DFT results

Q: What does PET-OMat-S (machine-learned potential) give for OsCoSn4 (space group I422)?
A: The E_form is 0.02 eV per atom.

Task: estimate the DFT-PBEsol result for Cu₂SnTe₃ (space group #44) (at 2 GPa).
Answer: DOS near EF (about ±0.2 eV) 0.133 states/eV per atom, Hill-averaged shear modulus GH 21.11 GPa, VRH-averaged elastic modulus E 57.07 GPa, Poisson's ratio νH in the Hill approximation 0.352, vL (polycrystal) 3.785 km s⁻¹ and S-wave velocity of the polycrystalline material 1.811 km s⁻¹

Q: What does LAK give for V₂Ni₇ (space group #12) (remark: doubtful: it includes the strain energy of another functional's geometry)?
A: The E_form is 0.05 eV per atom.

Q: What does DFT-PBEsol give for IrMn (space group #123) (+3.6% shear strain between [110] and [001])?
A: The mean nearest-neighbour (NN) spacing is 2.550 Å, the smallest first-neighbour distance of manganese is 2.550 Å and the longest Mn bond length in the first coordination shell is 2.660 Å.

Task: estimate the DFT-r2SCAN result for rosiaite-type NiSb2O6 (space group P-31m) (at 3 GPa).
Answer: a 5.151 Å, c-axis lattice parameter 4.366 Å, calculated density 6.590 g/cm³, mean nearest-neighbour (NN) spacing 2.000 Å, smallest first-neighbour distance of nickel 2.116 Å and longest Ni bond length in the first coordination shell 2.116 Å
Measurements on NiSb2O6 (P-31m) at ambient pressure find a = 5.076, c = 4.533 Å (powder XRD).

Q: What does AM05 give for Sc₂Sb₄O₈BrCl (space group #139)?
A: The electron effective mass is 0.23 m0.

Task: estimate the DFT (LDA) result for CsCl-type MgY.
Answer: C44 41.85 GPa, Poisson's ratio νH in the Hill approximation 0.297, vL (polycrystal) 4.510 km s⁻¹, S-wave velocity of the polycrystalline material 2.422 km s⁻¹ and θD from elastic constants 273.6 K
When it is measured, the C44 is 39 GPa.

Q: What does r2SCAN-L give for ZrW₄Se₁₀ (space group #164) (on the lattice of ZrTi4Se10)?
A: The DOS near EF (about ±0.4 eV) is 0.489 states/eV per atom.

Q: What does DFT-r2SCAN give for Sc₃PS₂ (space group #15)?
A: The E_form is -2.03 eV per atom.

Task: estimate the DFT-HSE06 result for YRu12B6 (space group R-3m).
Answer: DOS near EF (about ±0.4 eV) 0.494 states/eV per atom

Q: What does DFT-r2SCAN give for CrCu2ZnN (space group P4/mmm) (remark: doubtful)?
A: The minimum optical phonon frequency ω_min at the Γ point (imaginary modes negative) is 79.42 cm⁻¹.

Q: What does DFT-r2SCAN give for Mg₃La₃Pt₂Pd (space group #189) (-1% biaxial strain in the (0001) plane)?
A: The a is 7.626 Å, the c-axis lattice parameter is 4.188 Å, the calculated density is 7.764 g/cm³, the mean nearest-neighbour (NN) spacing is 2.923 Å, the smallest first-neighbour distance of magnesium is 2.759 Å and the longest Mg bond length in the first coordination shell is 3.478 Å.

Task: estimate the MACE-MPA-0 (machine-learned potential) result for MgSc₅Mn₃Ni₃ (space group #44).
Answer: mean atomic volume 16.5 Å³ per atom

Task: estimate the SCAN+rVV10 result for Ga₆NP₅ (space group #156) (+1% biaxial strain in the (0001) plane, other dimensions held).
Answer: strain energy 3.115 meV atom⁻¹ and mean in-plane stress σ∥ (positive = tensile) 2.111 GPa

Task: estimate the DFT-HSE06 result for Ca3SrTa2O9 (space group P-3m1).
Answer: E_form -2.98 eV per atom

Task: estimate the SevenNet-0 (machine-learned potential) result for Y₃IrCuNiAl₃ (space group #189).
Answer: K0 91 GPa

Q: What does DFT-r2SCAN give for TaB (space group #63) (-0.5% biaxial strain in the (001) plane)?
A: The mean atomic volume is 11.2 Å³ per atom.
In the lab, unstrained TaB (Cmcm) shows a volume of 11.21 Å³/atom (diffraction).

Task: estimate the EAM (force field) result for TiCu₂Al (space group #194) (+0.75% biaxial strain in the (0001) plane).
Answer: strain energy 0.921 meV atom⁻¹ and mean in-plane stress σ∥ (positive = tensile) 1.236 GPa

Task: estimate the DFT-r2SCAN result for Mn₂CuCoSe₄ (space group #111) (remark: doubtful: it relaxed to a cell whose proportions differ from the given one's by over 8%).
Answer: net spin moment 1.50 Bohr magnetons per atom

Task: estimate the MACE-MPA-0 (machine-learned potential) result for Ba₂ZrSnO₆ (space group #123).
Answer: Hill-averaged shear modulus GH 82.25 GPa, VRH-averaged elastic modulus E 206.5 GPa, C11 259.4 GPa, C12 78.09 GPa, C13 80.84 GPa and C33 267.4 GPa

Task: estimate the DSH result for Al₄Te₃Se₃ (space group #8).
Answer: calculated band gap Eg 3.35 eV

Q: What does RPA@r2SCAN give for YGaH₆ (space group #225)?
A: The E_form is 0.04 eV per atom.

Task: estimate the DFT-r2SCAN result for Al₄B₂N₄AsP (space group #8).
Answer: avg. NN distance at the Al site (3 neighbors) 1.934 Å

Task: estimate the rSCAN result for CrMn2Pt (space group Fm-3m) (remark: doubtful: the run may have ended in a false, metastable or unconverged electronic or spin state).
Answer: DOS near EF (about ±0.2 eV) 2.098 states/eV per atom, average vF 1.487 10⁵ m/s, spin polarization P close to the Fermi level -30.82 % and maximum spin magnetic moment on a single atom 3.730 μB

Task: estimate the N12-SX result for C₅H₆N₂Se₄ (space group #2) (at 6 GPa).
Answer: calculated band gap Eg 0.00 eV

Q: What does DFT-HSE06 give for Si4Ge3Sn (space group Amm2) (at 1 GPa)?
A: The calculated band gap Eg is 0.50 eV.

Q: What does vdW-DF3-opt1 give for Pd₂AgS₄ (space group #10) (remark: doubtful: it includes the strain energy of another functional's geometry)?
A: The E_form is -0.33 eV per atom.

Q: What does vdW-DF-C09 give for MgCd₃Se₄ (space group #160)?
A: The mean atomic volume is 28.1 Å³ per atom.

Q: What does PET-OMAD-S (machine-learned potential) give for BaGe₆ (space group #63)?
A: The E_form is -0.20 eV per atom.

Q: What does rev-vdW-DF2 give for SOCl₂ (space group #14) (at 4 GPa)?
A: The calculated minimum direct energy gap is 3.144 eV.

Q: What does MACE-MPA-0 (machine-learned potential) give for SbTeO (space group I4/mmm) (remark: doubtful: it relaxed to a cell whose proportions differ from the given one's by over 8%)?
A: The minimum optical phonon frequency ω_min at the Γ point (imaginary modes negative) is 34.34 cm⁻¹.

Task: estimate the r2SCAN+D3(BJ) result for InAl₃SbAs₃ (space group #156).
Answer: calculated minimum direct energy gap 0.802 eV